Simulation summary

PBEsol gives MoRu₂Ir₂Al₄ in P3m1 an average volume per atom of 17 Å³ per atom.

PET-MAD-S 1.6 (machine-learned potential) gives Ta₃VO₁₀ in Pm (remark: without LO-TO splitting) a highest optical phonon frequency at Γ of 983 1/cm.

PBE predicts that Cu₂InGaS₄ in I4̄ (-1.5% (001) biaxial strain) has a lattice strain Δd/d_0 of the (001) planes of 1.808 %.

MACE-MPA-0 (machine-learned potential) predicts that K2MgGeO4 in F-43m (remark: without LO-TO splitting) has a highest optical phonon frequency at Γ of 868 1/cm.

LDA gives AlGaO₃ in R3c (+3.6% (0001) biaxial strain) an elastic strain energy of 35.99 meV/atom and a mean in-plane normal stress in the tension-positive convention of 17.52 GPa.

PBEsol predicts that CrMn₂Ni₃P₃ in Amm2 (-3% (010) biaxial strain) has an electronic DOS in a window of about ±0.2 eV centered on the Fermi energy of 0.826 states/eV per atom, a spin polarization ratio near the Fermi energy of -19.98 %, a largest local spin magnetic moment μ_spin of 2.281 μB, an elastic strain energy of 19.85 meV/atom and a mean in-plane normal stress in the tension-positive convention of -9.595 GPa.

PET-OMat-S (machine-learned potential) gives Cd₃SSe₂ in Immm an average volume per atom of 23 Å³ per atom.

PBE predicts that ZrTi₃O₈ in P1 (-1% (001) biaxial strain) (remark: doubtful) has a hole effective mass m_h* harmonically averaged over directions of 3.073 m₀.

vdW-DF-cx gives AlGa₇P₈ in P6̄m2 a calculated energy band gap of 0.2 eV.

PBEsol predicts that HfW₂NbC₄ in Pmm2 has a D_calc of 12.83 g/cm3, a mean nearest-neighbour distance of 2.188 Å, a unit-cell edge length a of 2.994 Å, a b of 5.700 Å, a unit cell dimension c of 5.211 Å and a mean bond length between the Hf site and its 6 nearest neighbours of 2.315 Å.

PBE predicts that Ag10Cu2Sn3Sb in Pm (-0.8% uniaxial strain along [010]) has a calculated energy band gap of 0.0 eV.

rev-vdW-DF2 gives FeSe (iron selenide) in P4/nmm (remark: doubtful) a D_calc of 6.167 g/cm3, a mean nearest-neighbour distance of 2.299 Å, a unit-cell edge length a of 3.643 Å, a unit cell dimension c of 5.471 Å and a shortest Fe–X distance (X any atom) of 2.299 Å. As measured, it has a density of 6.7 g/cm³ (300 K) and a = 3.772, c = 5.522 Å (293 K, diffraction).

PBE+D3(BJ) gives NbS₂ (niobium disulfide) in P6₃/mmc a formation energy of -1.2 eV atom⁻¹. Experimentally, NbS2 (phase not stated) has a formation enthalpy of -356 kJ/mol (298.15 K).

r2SCAN+rVV10 predicts that an ultrathin sheet of Hf₃SSe₃Te₂ has a calculated direct gap E_g,dir of 0.522 eV.

PBEsol gives Ti₄C₃N in Pm3̄m an average volume per atom of 10 Å³ per atom.

PBE predicts that Li₂AuGe in F4̄3m (ε_[001] = -0.8%, uniaxial) has a calculated energy band gap of 0.0 eV.